Within WC, Pt (space group Fm-3m) (-1% biaxial strain in the (001) plane) is found to have an electronic density of states near the Fermi level (within about 0.2 eV) of 1.860 states/eV per atom and a Fermi-surface average of vF of 4.093 10⁵ m/s.
CuPt-ordered InGaSb2 (space group R3m) (at 6 GPa) was studied in BLYP, where its V/N equals 31.2 Å³/atom.
Within DFT-PBE, V2RuFe (space group P4/mmm) (+1.6% biaxial strain in the (100) plane) is found to have an electronic density of states near the Fermi level (within about 0.2 eV) of 1.155 states/eV per atom, a spin polarization P close to the Fermi level of 41.44 % and a highest spin moment of any atom of 1.440 μB.
Within SevenNet-0 (machine-learned potential), Y2PTe2S (space group P-3m1) (remark: doubtful: it relaxed to a cell whose proportions differ from the given one's by over 8%) is found to have a V/N of 25.6 Å³/atom.
Cs2MnNiI6 (cesium manganese nickel iodide) (space group P-3m1) was studied in PET-OMat-S (machine-learned potential), where its c11 equals 15.82 GPa, its c12 equals 7.46 GPa, its c13 equals 3.67 GPa, its c33 equals 28.96 GPa and its c44 equals -0.99 GPa.
Within DFT-PBEsol, Y3Ir2Ga2Sb2 (space group C2/m) (+0.5% uniaxial strain along [001]) is found to have a maximum distance from Ga to its first-shell neighbors of 2.513 Å and a ⟨ε⊥⟩ of -0.214 %.
Within CHGNet 0.3.0 (machine-learned potential), intermetallic HgAg3 (space group Pm-3m) is found to have a compression modulus of 65 GPa.
ordered In0.2Ga0.8P (space group R3m) was studied in DFT-PBE, where its formation energy from the elements equals -0.37 eV per atom.
Within EAM (force field), intermetallic Cu2PtNi (space group Cmmm) is found to have a min. optical phonon freq. at Γ (imag. as negative) of 96.20 cm^-1.
Within rev-vdW-DF2, hexagonal BN (applied [11-20]–[1-100] shear of +2.25%) is found to have a min. optical phonon freq. at Γ (imag. as negative) of 34.57 cm^-1.
Within WC, Zr2NbN3 (zirconium niobium nitride) (space group I4/mmm) is found to have an electronic density of states near the Fermi level (within about 0.2 eV) of 0.402 states/eV per atom.
Within DFT-PBE, InGaAl2O6 (indium gallium aluminum oxide) (space group R3) ([0001] axis strained uniaxially by -0.8%) is found to have a theoretical VBM–CBM gap of 3.00 eV.
BaTiO3 (space group Amm2) was studied in DFT-PBE, where its electron band mass equals 0.84 m_e. When BaTiO3 (P4mm) is measured, the electron mass is 6.5 m_e (n-type).
AlB5N6 (space group R32) ((0001)-plane biaxial strain: +2%, cell clamped out of plane) was studied in MACE-MPA-0+D3(BJ) (machine-learned potential), where its strain energy equals 20.02 meV/atom and its mean in-plane stress (negative in compression) equals 16.35 GPa.
Within rev-vdW-DF2, 1T-TiS2 (space group P-3m1) (+2% biaxial strain in the (0001) plane) is found to have a V/N of 19.1 Å³/atom. In experiments on unstrained TiS2 (P-3m1), the volume is 18.96 Å³/atom (diffraction).
Within DFT-PBE, TaNb2TiCo8 (space group P3m1) is found to have a V/N of 12.6 Å³/atom.
BaScGeH (space group P-6m2) was studied in PET-MAD-S 1.6+D3(BJ) (machine-learned potential), where its Voigt–Reuss–Hill shear modulus equals 32.41 GPa, its Young's modulus (Voigt–Reuss–Hill average) equals 80.02 GPa, its Poisson's ratio (Hill) equals 0.234, its longitudinal acoustic velocity (polycrystalline average) equals 4.445 km/s, its vt (polycrystal) equals 2.618 km/s and its Debye temperature from elastic wave velocities equals 306.1 K.
Within DFT (LDA), tetragonal Nb4N3 ((001)-plane biaxial strain: +3%, cell clamped out of plane) is found to have a theoretical VBM–CBM gap of 0.00 eV. In the lab, unstrained NbN0.75 (alloy) shows a band gap of 0 eV (metallic, no gap).
Ba2Zr2N3F3 (space group P4mm) ((001) in-plane biaxial strain of -1%) was studied in DFT-PBE, where its lattice strain perpendicular to the (001) planes equals 1.168 %.
intermetallic Sc2In (space group P63/mmc) ((10-10) in-plane biaxial strain of -1.2%) was studied in PET-OMAD-S (machine-learned potential), where its V/N equals 21.9 Å³/atom.
Within PBE+D3, Cd4Hg2SSe5 (space group P3m1) ((11-20) in-plane biaxial strain of -0.8%) is found to have a strain energy of 0.659 meV/atom and a mean in-plane stress (negative in compression) of -0.437 GPa.
Within DFT-PBE, Ruddlesden-Popper Ba2PbO4 (space group I4/mmm) (+5.4% shear strain between [001] and [110]) (remark: without LO-TO splitting) is found to have a highest-frequency Γ mode without LO–TO splitting of 519 cm^-1.
Within DFT (r2SCAN), Ag2MnNiO4 (silver manganese nickel oxide) (space group C2/c) is found to have a highest spin moment of any atom of 3.720 μB.
Within DFT-PBEsol, intermetallic ScNi2 (space group Fd-3m) ((001) in-plane biaxial strain of -1%) is found to have a V/N of 13.1 Å³/atom. Experiment gives unstrained ScNi2 (Fd-3m) a volume of 13.84 Å³/atom (diffraction).
Within MACE-MPA-0 (machine-learned potential), Cs4SnPb3Br12 (cesium tin lead bromide) (space group Im-3m) is found to have a compression modulus of 20 GPa.
intermetallic AuPdSnBi (space group P3m1) was studied in MACE-MPA-0 (machine-learned potential), where its V/N equals 23.5 Å³/atom.
intermetallic Zr6Au2Cu (space group C2/m) was studied in SevenNet-0 (machine-learned potential) (remark: without LO-TO splitting), where its highest-frequency Γ mode without LO–TO splitting equals 193 cm^-1.
Within DFT-PBEsol, TiMo3N4 (space group P-6m2) is found to have a c33 of 752.1 GPa and a c44 of 243.6 GPa.
FePtNi6 (space group Pmm2) (+1% biaxial strain in the (010) plane) was studied in MACE-MPA-0 (machine-learned potential), where its strain energy equals 2.454 meV/atom and its mean in-plane stress (negative in compression) equals 3.349 GPa.
Within DFT-PBEsol, perovskite LuCrO3 ((001) in-plane biaxial strain of +2%) (remark: not the ground state) is found to have a theoretical VBM–CBM gap of 1.10 eV.
Within DFT-PBEsol, VTa2NbO8 (vanadium tantalum niobium oxide) (space group Cmm2) ((001) in-plane biaxial strain of +2%) is found to have a maximum distance from O to its first-shell neighbors of 2.105 Å and a lattice strain perpendicular to the (001) planes of -1.940 %.
MgCu4O5 (magnesium copper oxide) (space group I-4m2) was studied in DFT-PBEsol, where its formation energy from the elements equals -0.90 eV per atom.